{"compound": "rhombohedral chromium(III) chloride", "space_group": "R-3", "method": "DFT (LDA)", "net magnetization [μ_B/atom]": 0.8, "measured": "saturation moment per atom = 0.75 μB (rhombohedral low-temperature phase, in a saturating field, 2 K, magnetization)"}
{"compound": "Cr-Cu compound CrCu3", "space_group": "Pmmn", "method": "DFT (LDA)", "net magnetization [μ_B/atom]": 0.0}
{"compound": "Fe-Co-Pd-Mn compound FeCoPdMn", "space_group": "I-4m2", "system": "at the lattice parameters of FePtPdMn", "method": "DFT-PBEsol", "net magnetization [μ_B/atom]": 0.1}
{"compound": "Co-Ni-Ru-Al compound CoNi4Ru2Al4", "space_group": "P3m1", "system": "under +2.25% shear between [11-20] and [1-100]", "method": "DFT-HSE06", "net magnetization [μ_B/atom]": 0.4}
{"compound": "Fe4Co4SiGe3", "space_group": "Cm", "method": "HSE12s", "remark": "doubtful: the cells may be in different spin or electronic states, so their differences needn't come from the stated change", "net magnetization [μ_B/atom]": 1.5}
{"compound": "nickel germanide Ni7Ge", "space_group": "P-6m2", "method": "DFT-r2SCAN", "net magnetization [μ_B/atom]": 0.5}
{"compound": "Co-Ru-Ni compound Co3RuNi4", "space_group": "P4/mmm", "method": "DFT-r2SCAN", "net magnetization [μ_B/atom]": 1.1}
{"compound": "calcium iron ruthenium oxide Ca3FeRuO8", "space_group": "R3m", "system": "at the lattice parameters of Ba3FeRuO8", "method": "DFT-HSE06", "net magnetization [μ_B/atom]": 0.5}
{"compound": "W-Fe-Ni compound WFeNi6", "space_group": "P4/mmm", "system": "7.5 GPa", "method": "DFT (LDA)", "net magnetization [μ_B/atom]": 0.5}
{"compound": "FeCuSb2O6", "space_group": "R3", "method": "LDA+U", "net magnetization [μ_B/atom]": 0.5}
{"compound": "Fe-Pd compound Fe3Pd8", "space_group": "C2/m", "method": "DFT-r2SCAN", "net magnetization [μ_B/atom]": 1.1}
{"compound": "Fe-Co-Sn compound Fe5Co2Sn", "space_group": "I4/mmm", "method": "PBEsol+SOC", "net magnetization [μ_B/atom]": 2.0}
{"compound": "uranium iron arsenide UFeAs2", "space_group": "P4/nmm", "method": "MS-B86bl", "net magnetization [μ_B/atom]": 0.2}
{"compound": "Lu3Co2Zn", "space_group": "P4/mmm", "system": "on the lattice of Y3Co2Zn", "method": "LDA+U", "net magnetization [μ_B/atom]": 0.0}
{"compound": "zirconium vanadium selenide ZrV4Se10", "space_group": "P-3m1", "method": "rVV10", "net magnetization [μ_B/atom]": 0.3}
{"compound": "inverse trirutile WV2O6", "system": "uniaxial [100] strain of -1.5%", "method": "DFT-r2SCAN", "net magnetization [μ_B/atom]": 0.4}
{"compound": "ZrVS3Se", "space_group": "Pm", "system": "-0.75% uniaxial strain along [010]", "method": "DFT-HSE06", "net magnetization [μ_B/atom]": 0.2}
{"compound": "Co3NiCu2", "space_group": "P4mm", "system": "+1% biaxial strain in the (001) plane, other dimensions held", "method": "DFT (LDA)", "net magnetization [μ_B/atom]": 0.9}
{"compound": "CrFBr2", "space_group": "Immm", "system": "at the lattice parameters of CrFCl2", "method": "rev-vdW-DF2", "net magnetization [μ_B/atom]": 0.8}
{"compound": "La-Ce-Cu-Sn compound LaCeCu2Sn2", "space_group": "P-6m2", "method": "DFT-PBEsol", "net magnetization [μ_B/atom]": 0.1}
{"compound": "Cs2FeBrF6", "space_group": "I4/mmm", "method": "rMS-RPBEl", "net magnetization [μ_B/atom]": 0.3}
{"compound": "V-Al compound V2Al", "space_group": "I4/mcm", "method": "AM05", "net magnetization [μ_B/atom]": 0.0}
{"compound": "manganese copper silicide Mn2CuSi", "space_group": "F-43m", "method": "DFT-PBEsol", "remark": "doubtful", "net magnetization [μ_B/atom]": 0.2}
{"compound": "Fe2WCSn", "space_group": "P4/mmm", "method": "BLYP", "net magnetization [μ_B/atom]": 0.7}
{"compound": "Co4Cu3", "space_group": "I4/mmm", "system": "on the lattice of Co4Pt3", "method": "DFT-r2SCAN", "net magnetization [μ_B/atom]": 1.1}
{"compound": "Co-Pt-Rh compound Co4PtRh3", "space_group": "R3m", "system": "2.5 GPa", "method": "DFT-PBEsol", "net magnetization [μ_B/atom]": 1.0}
{"compound": "lithium barium chromium oxide Li2BaCrO4", "space_group": "I-42m", "system": "at the lattice parameters of Li2SrCrO4", "method": "DFT-PBEsol", "net magnetization [μ_B/atom]": 0.2}
{"compound": "lutetium vanadium oxide LuVO3", "space_group": "Pnma", "system": "10 GPa", "method": "OFR2", "net magnetization [μ_B/atom]": 0.4}
{"compound": "Ru-Ni-Ga compound RuNi2Ga", "space_group": "P4/mmm", "system": "at the lattice parameters of FeNi2Ga", "method": "HISS", "remark": "doubtful", "net magnetization [μ_B/atom]": 0.7}
{"compound": "calcium europium iron silicide CaEuFe4Si4", "space_group": "Cmmm", "system": "under biaxial strain of -1% in the (010) plane", "method": "DFT-PBEsol", "net magnetization [μ_B/atom]": 0.9}
{"compound": "Ta-Mn-Pt compound Ta2MnPt9", "space_group": "P4/mmm", "method": "BEEF-vdW", "net magnetization [μ_B/atom]": 0.4}
{"compound": "NpCuSbO", "space_group": "P4/nmm", "system": "under +5.4% shear between [110] and [001]", "method": "DFT-r2SCAN", "net magnetization [μ_B/atom]": 0.8}